Simulation summary

When orthorhombic Ga₃AlPAs₃ in Amm2, orthorhombic ((001) plane strained biaxially by -0.75%) is calculated with PBEsol+D3(BJ) (remark: without LO-TO splitting), the ω_max(Γ) is 390 cm⁻¹.
We ran r2SCAN on In5Al3P5As3 in P3m1 and found that its lowest optical-branch frequency at the BZ center (negative for an imaginary mode) is 27.57 cm⁻¹, its κl,avg (300 K) is 21.82 W/(m·K), its lattice thermal conductivity perpendicular to the c axis at 300 K is 25.96 W/(m·K), its κL along the c axis at 300 K is 13.53 W/(m·K) and its direction-averaged lattice contribution to the thermal conductivity at 300 K with every element isotopically pure is 21.87 W/(m·K).
When BaMg4Ge2Si in P4/mmm is calculated with PET-MAD-S 1.6 (machine-learned potential), the V/N is 23.3 Å³/atom.
We ran PET-OMat-S (machine-learned potential) on monoclinic HfPt₂Ge₃ in Pm, monoclinic (remark: doubtful: it relaxed to a cell whose proportions differ from the given one's by over 8%) and found that its Voigt–Reuss–Hill shear modulus is 19.29 GPa, its VRH Young's modulus is 54.41 GPa, its Poisson's ratio νH in the Hill approximation is 0.410, its longitudinal sound speed in the polycrystalline material is 3.369 km s⁻¹, its speed of sound (shear waves, polycrystal) is 1.316 km s⁻¹ and its θD from elastic constants is 164.9 K.
When tetragonal AlNi₃Pt₄ in I4/mmm, tetragonal is calculated with EAM (force field), the θD from elastic constants is 273.0 K.
We ran HSE06 on tetragonal BaCrNiAs₂ in I4̄m2, tetragonal (at p = 4 GPa) (remark: doubtful) and found that its density of states N(E) averaged over approximately EF ± 0.2 eV is 0.178 states/eV per atom, its spin polarisation near the Fermi level is 99.99 % and its largest local magnetic moment (spin contribution) is 3.253 μB.
We ran MVS on rhombohedral InTe in R3m, rhombohedral ((0001) plane strained biaxially by -3%) and found that its computed E_gap is 1.63 eV. In experiments on unstrained InTe (I4/mcm), the band gap is 0.22 eV (polycrystal, optical absorption).
When hcp Co in P6₃/mmc, hexagonal is calculated with EAM (force field), the lowest optical-branch frequency at the BZ center (negative for an imaginary mode) is 131.2 cm⁻¹.
We ran r2SCAN on Cu2GaBS4 in I-4 and found that its speed of sound (shear waves, polycrystal) is 3.416 km s⁻¹ and its θD from elastic constants is 447.8 K.
When rhombohedral RhAl₃S₆ in R3̄, rhombohedral is calculated with PBEsol, the V/N is 17.2 Å³/atom.
When orthorhombic YCu₂Ag₂Zn₂ in Imm2, orthorhombic is calculated with AM05 (remark: doubtful: it includes the strain energy of another functional's geometry), the alloy formation enthalpy from the I4/mmm parent compounds YCu₄Zn₂ and YAg₄Zn₂ is 25.28 meV per atom.
We ran r2SCAN on rhombohedral Sn₅S₂Se₃ in R3̄m, rhombohedral and found that its E_f is -0.41 eV atom⁻¹.
When cubic KAg₃ZrSe₄ in P4̄3m, cubic (+0.8% [110] uniaxial strain) is calculated with HSE06 (remark: without LO-TO splitting), the ω_max(Γ) is 283 cm⁻¹.
We ran r2SCAN on cubic Zr₂MoAu in Fm3̄m, cubic ((001) plane strained biaxially by +3%) and found that its lowest optical-branch frequency at the BZ center (negative for an imaginary mode) is 112.0 cm⁻¹.
We ran r2SCAN on TiSi2-type RuAl₂ ((001) plane strained biaxially by -1%) and found that its cell parameter a is 4.659 Å, its b-axis length is 7.900 Å, its c-axis lattice parameter is 8.826 Å, its density is 6.340 g cm⁻³, its average nearest-neighbour interatomic distance is 2.573 Å and its shortest center-to-vertex distance in the Ru coordination polyhedron is 2.573 Å. Experiment gives RuAl2 (Fddd) a = 4.715 Å (on the paper's own axes). Experiment gives unstrained RuAl2 (Fddd) a density of 6.206 g/cm³ (X-ray).
When tetragonal CuAgCl₂ in P4̄m2, tetragonal is calculated with AM05, the stiffness matrix element C13 is 44.13 GPa, the stiffness matrix element C33 is 58.66 GPa, the stiffness matrix element C44 is 7.20 GPa, the Poisson's ratio νH in the Hill approximation is 0.430, the longitudinal sound speed in the polycrystalline material is 3.382 km s⁻¹ and the speed of sound (shear waves, polycrystal) is 1.182 km s⁻¹.
We ran r2SCAN on orthorhombic Mg₃HgS₄ in Cmmm, orthorhombic (remark: doubtful) and found that its harmonic mean of the directional hole effective masses is 0.488 m_e.
We ran MS0 on trigonal Ga₅AlSb₅As in P3m1, trigonal (remark: doubtful: the gap is so narrow that the bands may be inverted) and found that its electron effective mass is 0.05 m_e.
We ran PET-OMat-S (machine-learned potential) on Cu3AsSe3S in R3m and found that its incompressibility is 66 GPa.
We ran HISS+SOC on hexagonal CdPbSSe in P6̄m2, hexagonal and found that its computed E_gap is 1.04 eV.
We ran r²SCAN+D3(BJ) on trigonal Sb₂Se₃ in P3̄m1, trigonal and found that its V/N is 27.6 Å³/atom. Experimentally, Sb2Se3 (Pnma) has a volume of 27.09 Å³/atom (diffraction).
When Ba2Ag5BiSe3S3 in Cm is calculated with PET-MAD-S 1.6+D3(BJ) (machine-learned potential), the Voigt–Reuss–Hill shear modulus is 20.24 GPa, the VRH Young's modulus is 53.73 GPa, the maximum zone-centre vibrational frequency of the computational cell is 291.6 cm⁻¹, the alloy formation enthalpy from the C2/m parent compounds Ba₂Ag₅BiS₆ and Ba₂Ag₅BiSe₆ is 7.089 meV per atom, the Poisson's ratio νH in the Hill approximation is 0.328 and the longitudinal sound speed in the polycrystalline material is 3.464 km s⁻¹.
When rhombohedral KLaCs₂I₆ in R3, rhombohedral is calculated with r2SCAN (remark: doubtful: two programs disagree under PBEsol), the c-axis lattice parameter is 21.55 Å.
When monoclinic MgGeAs₂O₈ in C2/m, monoclinic is calculated with HSE06, the maximum zone-centre vibrational frequency of the computational cell is 984.1 cm⁻¹.